Computed values

| compound | symmetry | system | method | result | lab value |
|---|---|---|---|---|---|
| CuAlTe2 | I-42d | - | HSE06+D3 | cell length a 5.973 Å; unit cell dimension c 11.790 Å | a = 5.976, c = 11.8 Å (chalcopyrite, 298 K) |
| FeSiO3 | Pbca | - | r2SCAN | cell length a 5.241 Å; lattice constant b 18.512 Å; unit cell dimension c 9.028 Å | a = 5.237, b = 18.418, c = 9.078 Å (297 K, diffraction, on the paper's own axes) |
| omeiite (OsAs2) | Pnnm | on the r2SCAN structure | G0W0 from PBE | calculated band gap Eg 0.91 eV | optical gap 0.9 eV (at 300 K, by optical reflection, on a polycrystal) |
| Heusler SnMnNi2 | - | - | OFR2 | total magnetic moment per atom 1.04 Bohr magnetons per atom | saturation moment per atom 1.012 μB (saturation magnetisation) |
| Au2V | Cmcm | - | PBE+D3 | site-resolved spin magnetic moment of V 1.78 μB | - |
| rock-salt hafnium monocarbide | - | - | LDA | average volume per atom 11.9 Å^3/atom | - |
| CrVO4-type indium vanadate | - | - | vdW-DF-cx | cell length a 5.768 Å; lattice constant b 8.497 Å; unit cell dimension c 6.630 Å | a = 5.758, b = 8.53, c = 6.587 Å (powder X-ray diffraction, on the paper's own axes) |
| PdErSb | F-43m | - | r2SCAN+D3 | average volume per atom 22.7 Å^3/atom | - |
| β-manganese(II) sulfide | - | - | LDA | total magnetic moment per atom 0.10 Bohr magnetons per atom | - |
| hcp cadmium metal | P6_3/mmc | - | OFR2 | polycrystalline shear modulus G 24.1 GPa; isotropic Young's modulus 62.8 GPa; isotropic Poisson ratio ν 0.303; elastic constant C11 133 GPa; elastic constant C12 53.6 GPa; elastic constant C13 36.0 GPa | shear modulus 24 GPa (polycrystal, cast block, average over directions, torsion), Young's modulus 55 GPa (hcp, average), Poisson's ratio 0.29 (hexagonal, polycrystal, derived from measured elastic moduli), C11 115 GPa (single crystal), C12 40 GPa (hexagonal, single crystal, 298 K, adiabatic), C13 41 GPa (hexagonal, single crystal, 298 K, adiabatic) |
| bismuth selenoiodide (BiSeI) | Pnma | r2SCAN+rVV10 optimized structure | an optimally tuned hybrid with spin-orbit coupling | calculated Eg^dir 1.69 eV | BiSeI (Pnma): smallest direct gap 1.39 eV (film, room-temperature photoluminescence peak) |
| CsInCl3 | I4/m | - | revPBE+D3 | average volume per atom 33.0 Å^3/atom | - |
| Pb4B2O10S | P2_1/c | - | BEEF-vdW | heat of formation -1.68 eV per atom | - |
| In4P6S18 | P2_1/c | - | HSEsol | cell length a 7.015 Å; lattice constant b 10.481 Å; unit cell dimension c 18.146 Å; β 106.71 degrees | - |
| Bi2WO6 | Pca21 | - | PBEsol | average volume per atom 13.7 Å^3/atom | volume 13.55 Å³/atom (diffraction) |
| rock-salt strontium sulphide | Fm-3m | r2SCAN+rVV10 optimized structure | RPA | heat of formation -2.48 eV per atom | formation enthalpy -473 kJ/mol, or -2.45 eV/atom (298 K) |